* TiVC (I-42d): HSE06 volume 11.7 Å³/atom
* AlGa3N4 (#121): LDA volume 10.9 Å³/atom
* MoTi7 (#123): PBEsol volume 16.2 Å³/atom
* AgPSi (#160): PET-OMat-S+D3(BJ) (machine-learned potential) volume 20.0 Å³/atom
* AuCu2 (#12): PBEsol volume 13.3 Å³/atom
* tin tetrafluoride (SnF4) (#109): r²SCAN volume 13.4 Å³/atom; vs observed: SnF4 (I4/mmm): volume 13.01 Å³/atom (diffraction)
* BrCl3Sr4Te2 (#8): r²SCAN volume 33.1 Å³/atom
* La2PdZnAs2O2 (P-4m2), +2.4% biaxial strain in the (110) plane: MACE-MPA-0 (machine-learned potential) volume 19.0 Å³/atom
* Ta2CrRuN2 (P4mm): PET-OMat-S (machine-learned potential) volume 11.7 Å³/atom
* CaNb2O6 (C2/m), -0.5% biaxial strain in the (001) plane: r²SCAN volume 13.7 Å³/atom; vs observed: unstrained CaNb2O6 (Pbcn): volume 12.41 Å³/atom (diffraction)
* Cu4O4SSe3Y4 (#99): PBEsol volume 15.5 Å³/atom
* In2Ir3Zr2 (#166): r2SCAN+SOC volume 19.1 Å³/atom
* BCTa2 (#187): r²SCAN volume 13.7 Å³/atom
* NaCaCdBi (F-43m): HSEsol volume 27.7 Å³/atom
* ZrNb2Al (P4/mmm): optB88-vdW volume 18.7 Å³/atom
* AsBi2Ga3 (#119): BEEF-vdW volume 30.9 Å³/atom
* Ba3Lu2O6 (#139): PBEsol volume 17.6 Å³/atom
* AlFe2Mn2 (#166): r2SCAN+rVV10 volume 13.0 Å³/atom
* Ag2Cu2Te4Ti (#121): HSE06 volume 27.1 Å³/atom
* Ti2Ta5Nb (I4/mmm): PBEsol volume 17.3 Å³/atom
* Na5PS (P4/mmm): PET-OMat-S (machine-learned potential) volume 22.4 Å³/atom
* Cs2Mg3S8Zr2 (#2): r²SCAN volume 28.0 Å³/atom
* C5Ti4W (#187): MACE-MPA-0 (machine-learned potential) volume 10.7 Å³/atom
* aluminum nitride (AlN) (#136): LDA volume 10.6 Å³/atom; vs observed: AlN (P63mc): volume 10.43 Å³/atom (diffraction)
* orthorhombic zinc monoarsenide, at 16 gigapascals: r²SCAN volume 16.6 Å³/atom; vs observed: ZnAs (Pbca) at ambient pressure: volume 19.46 Å³/atom (100 K, diffraction)
* BiFeLa3 (#160), +2% (0001) biaxial strain: HSE12s+SOC volume 30.1 Å³/atom
* 1T-niobium ditelluride: vdW-DF3-opt2 volume 26.6 Å³/atom; vs observed: NbTe2 (C2/m): volume 26.20 Å³/atom (diffraction)
* cubic Laves phase Co2Nb, +2% [111] uniaxial strain: LDA volume 12.1 Å³/atom; vs observed: unstrained Co2Nb (Fd-3m): volume 12.95 Å³/atom (diffraction)
* Ga5InP3Sb3 (#156): PBEsol volume 25.1 Å³/atom
* AgGa3As2Te2 (P-4m2): PBEsol volume 26.1 Å³/atom
* SnGeSi6 (P3m1): PET-MAD-S 1.6 (machine-learned potential) volume 22.1 Å³/atom
* magnesium silicide (Mg2Si) (#189): TM volume 18.9 Å³/atom; vs observed: Mg2Si (Fm-3m): volume 21.22 Å³/atom (diffraction)